{"compound": "Au4MnWO6 (gold manganese tungsten oxide)", "space_group": "#2", "method": "PBE+U", "cell volume per atom [Å³ per atom]": 16.9}
{"compound": "HfSiC2", "space_group": "P3m1", "system": "+1% uniaxial strain along [0001]", "method": "PBEsol", "cell volume per atom [Å³ per atom]": 13.0}
{"compound": "NaLaMn2O6 (sodium lanthanum manganese oxide)", "space_group": "#123", "system": "ferromagnetic (001) sheets with alternating magnetization", "method": "PBEsol", "cell volume per atom [Å³ per atom]": 10.6}
{"compound": "matlockite (PbFCl)", "space_group": "P4/nmm", "system": "-2% biaxial strain in the (100) plane", "method": "LDA", "cell volume per atom [Å³ per atom]": 18.6, "expt.": "unstrained PbFCl (P4/nmm): volume = 20.31 Å³/atom (diffraction)"}
{"compound": "intermetallic RuFe2Pt", "space_group": "#123", "method": "PBE", "remark": "not the ground state; doubtful: it relaxed to a cell whose proportions differ from the given one's by over 8%", "cell volume per atom [Å³ per atom]": 13.7}
{"compound": "BaAlBO3F2", "space_group": "#190", "system": "uniaxial strain ∥ [0001]: -1.5%", "method": "PBEsol", "cell volume per atom [Å³ per atom]": 11.8, "expt.": "unstrained BaAlBO3F2 (P63/m): volume = 12.12 Å³/atom (diffraction)"}
{"compound": "intermetallic TaWNi6", "space_group": "#187", "system": "biaxial ε∥ = -2.4%, (0001) plane", "method": "PET-OMat-S (machine-learned potential)", "cell volume per atom [Å³ per atom]": 11.7}
{"compound": "Nb4Ni3P8 (niobium nickel phosphide)", "space_group": "#115", "method": "PET-OMat-S (machine-learned potential)", "cell volume per atom [Å³ per atom]": 14.1}
{"compound": "CoNi2Fe3", "space_group": "P3m1", "method": "EAM (force field)", "cell volume per atom [Å³ per atom]": 11.5}
{"compound": "intermetallic PdAu4Cu3Sn4", "space_group": "#12", "system": "uniaxial strain ∥ [001]: -1.2%", "method": "r2SCAN", "cell volume per atom [Å³ per atom]": 18.2}
{"compound": "CdHgSSe", "space_group": "#156", "system": "uniaxial strain ∥ [11-20]: +0.75%", "method": "Stillinger-Weber (force field)", "cell volume per atom [Å³ per atom]": 26.5}
{"compound": "Ir3Cd3AlAs (iridium cadmium aluminum arsenide)", "space_group": "#25", "method": "PBEsol", "cell volume per atom [Å³ per atom]": 17.3}